Computed values

1. BeHg<sub>3</sub>SeTe<sub>3</sub> [Amm2], at 2 GPa: B3PW91 calculated smallest direct gap 0.956 eV, median energy of the optical transitions 4.567 eV
2. C<sub>3</sub>H<sub>5</sub>NSe<sub>2</sub> [P-1]: DD-RSH-CAM calculated smallest direct gap 4.989 eV
3. C<sub>4</sub>Te<sub>6</sub> [P2<sub>1</sub>/c]: HSE06+D3(BJ) calculated smallest direct gap 0.912 eV
4. Kr (krypton) [Fm-3m]: ωB97X calculated smallest direct gap 12.92 eV; vs experiment: Kr (solid, Fm-3m): band gap 11.7 eV (from Wannier series limit, n=2 and 3 lines, optical exciton series)
5. K<sub>2</sub>Pb<sub>2</sub>AsP [R3m]: evGW0@r2SCAN calculated smallest direct gap 0.641 eV
6. BiAs<sub>5</sub>Se<sub>6</sub>Te<sub>3</sub> [P3m1], in the BiSb<sub>5</sub>Se<sub>6</sub>Te<sub>3</sub> lattice: HSE06+D3 calculated smallest direct gap 0.613 eV
7. Ga<sub>2</sub>Al<sub>4</sub>P<sub>3</sub>Sb<sub>3</sub> [P-4m2], biaxially strained by -2.4% in the (001) plane: HSE12s calculated smallest direct gap 1.090 eV, hole mass (harmonic mean over directions) 0.223 m_e
8. Cd<sub>4</sub>PbS<sub>3</sub>Te<sub>2</sub> [Cm]: GLLB-SC calculated smallest direct gap 2.335 eV
9. Na2TlPTe4 [I-42m]: HSE06 calculated smallest direct gap 1.394 eV, hole mass (harmonic mean over directions) 0.687 m_e
10. beta-tellurium trioxide, uniaxial strain ∥ [0001]: -1.6%: HSE06 calculated smallest direct gap 3.111 eV, hole mass (harmonic mean over directions) 3.567 m_e, energy relative to the unstrained cell 2.081 meV/atom, uniaxial stress, positive in tension -3.515 GPa
11. In<sub>3</sub>AlP<sub>3</sub>As [P3m1]: HSE06 calculated smallest direct gap 1.395 eV
12. SrAlGeH [P3m1], biaxially strained by -1% in the (10-10) plane: MS2 calculated smallest direct gap 1.404 eV
13. GeSc2Te4 [I-4], on the lattice of GeIn2Te4: HSE06 calculated smallest direct gap 1.480 eV, hole mass (harmonic mean over directions) 0.697 m_e
14. Al<sub>2</sub>SSe<sub>2</sub> [I4<sub>1</sub>md], at 4 GPa: HSE06 calculated smallest direct gap 3.235 eV, hole mass (harmonic mean over directions) 0.438 m_e
15. Sr<sub>2</sub>Al<sub>2</sub>Te<sub>5</sub> [P-3m1]: r²SCAN calculated smallest direct gap 0.634 eV
16. C<sub>4</sub>H<sub>7</sub>BrINTe<sub>2</sub> [Cc], uniaxial strain ∥ [001]: +2%: PBE0-1/3 calculated smallest direct gap 4.070 eV
17. CBrN [Imm2]: HSE03 calculated smallest direct gap 6.320 eV, hole mass (harmonic mean over directions) 1.590 m_e
18. W<sub>2</sub>S<sub>2</sub>SeTe, 2D sheet: WC calculated smallest direct gap 1.430 eV
19. KLiSn4Cl10 [I422], at 3 GPa: PBEsol calculated smallest direct gap 2.679 eV
20. C<sub>2</sub>H<sub>2</sub>N<sub>4</sub>O<sub>12</sub> [P2<sub>1</sub>/c], biaxially strained by -1.2% in the (010) plane: HSE06+D3(BJ) calculated smallest direct gap 5.912 eV, hole mass (harmonic mean over directions) 3.202 m_e
21. cubic bismuth stannate, uniaxial [110] strain of +2%, laterally clamped: M08-SO calculated smallest direct gap 6.504 eV, median energy of the optical transitions 10.12 eV
22. ZnSnO<sub>2</sub> [Imma]: HSEsol calculated smallest direct gap 2.612 eV
23. Au<sub>2</sub>MoO<sub>4</sub> [Fd-3m]: PBE0 calculated smallest direct gap 2.696 eV
24. C<sub>8</sub>H<sub>10</sub>Se<sub>4</sub> [P2<sub>1</sub>]: HSE06+D3 calculated smallest direct gap 2.483 eV
25. CaV<sub>2</sub>O<sub>6</sub> (calcium metavanadate) [C2/m], uniaxial strain ∥ [010]: -1%: HSE06 calculated smallest direct gap 4.648 eV, energy relative to the unstrained cell 0.756 meV/atom, uniaxial stress, positive in tension -1.478 GPa
26. In2TiF6 [P-3m1], +2.4% uniaxial strain along [1-100], other dimensions held: N12-SX calculated smallest direct gap 3.583 eV
27. PNO2F6 [C2/m]: HSE06+D3 calculated smallest direct gap 5.753 eV
28. GaSbO4 [C2/m], +2.25% shear strain between [010] and [001]: HSE06 calculated smallest direct gap 3.324 eV
29. cubic BaZrO3 [Pm-3m], -3% biaxial strain in the (110) plane, other dimensions held: LDA calculated smallest direct gap 3.229 eV; vs experiment: unstrained BaZrO3 (cubic perovskite, Pm-3m): smallest direct gap 4.89 eV (UV-visible transmittance)
30. InAl<sub>3</sub>SbAs<sub>3</sub> [P3m1], in the GaAl<sub>3</sub>SbAs<sub>3</sub> lattice: PBEsol calculated smallest direct gap 0.464 eV
31. K<sub>2</sub>CdSiTe<sub>4</sub> [Fmm2]: LDA calculated smallest direct gap 0.811 eV
32. C<sub>7</sub>H<sub>4</sub>Br<sub>2</sub>O [P2<sub>1</sub>], in the C<sub>7</sub>H<sub>4</sub>Cl<sub>2</sub>O lattice: HSE06+D3 calculated smallest direct gap 3.562 eV